1. polar orthorhombic (Pca21) ZrO2 with Sc on 6.25% of the cation sites and compensating vacancies on 1.56% of the O sites, (111) film at 0% biaxial strain, one quasi-random Zr30Sc2O63 cell: r2SCAN+rVV10 (remark: not checked against measurements) lattice parameter a 5.257 Å, lattice parameter b 5.055 Å, cell parameter c 5.101 Å
2. polar orthorhombic (Pca21) Hf0.5Zr0.5O2 with La on 6.25% of the cation sites and compensating vacancies on 1.56% of the O sites, (111) film at -3% biaxial strain, one quasi-random Hf15Zr15La2O63 cell: DFT (PBEsol) (remark: not checked against measurements) lattice parameter a 5.204 Å, lattice parameter b 5.027 Å, cell parameter c 5.085 Å
3. polar orthorhombic Hf0.5Zr0.5O2 (space group Pca2_1) with 12.5% of the cations replaced by Lu and 12.5% by Ta, stress-free, one quasi-random Hf12Zr12Lu4Ta4O64 cell: r2SCAN meta-GGA (remark: not checked against measurements) lattice parameter a 5.268 Å, lattice parameter b 5.053 Å, cell parameter c 5.084 Å
4. polar orthorhombic (Pca21) HfO2 with Al on 6.25% of the cation sites and compensating vacancies on 1.56% of the O sites, (111) film at -2% biaxial strain, one quasi-random Hf30Al2O63 cell: DFT-LDA (remark: not checked against measurements; the polar phase is strongly distorted) lattice parameter a 5.136 Å, lattice parameter b 4.972 Å, cell parameter c 4.984 Å
5. wurtzite Al0.75Sc0.25N with hafnium substituted on 6.25% of cation sites and a compensating cation-vacancy concentration of 2.08% of cation sites, (0001) film at -2% biaxial strain, one quasi-random Al32Sc12Hf3N48 cell: r2SCAN meta-GGA (remark: not checked against measurements) lattice parameter a 3.211 Å, cell parameter c 5.051 Å
6. polar orthorhombic (Pca21) HfO2 with Nd on 12.5% of the cation sites and compensating vacancies on 3.12% of the O sites, stress-free, one quasi-random Hf28Nd4O62 cell: DFT-LDA (remark: not checked against measurements; the polar phase is strongly distorted) lattice parameter a 5.168 Å, lattice parameter b 5.050 Å, cell parameter c 5.093 Å
7. layered hexagonal AlN alloyed with Sc (20.8% of the cation sublattice), flat layers imposed, stress-free, one quasi-random Al38Sc10N48 cell: r2SCAN+rVV10 lattice parameter a 3.375 Å, cell parameter c 4.235 Å
8. NiCuSb2 (space group #164): DFT (PBEsol) lattice parameter a 4.044 Å, cell parameter along the c axis 5.049 Å; vs experiment: a = 4.051, c = 5.138 Å (diffraction)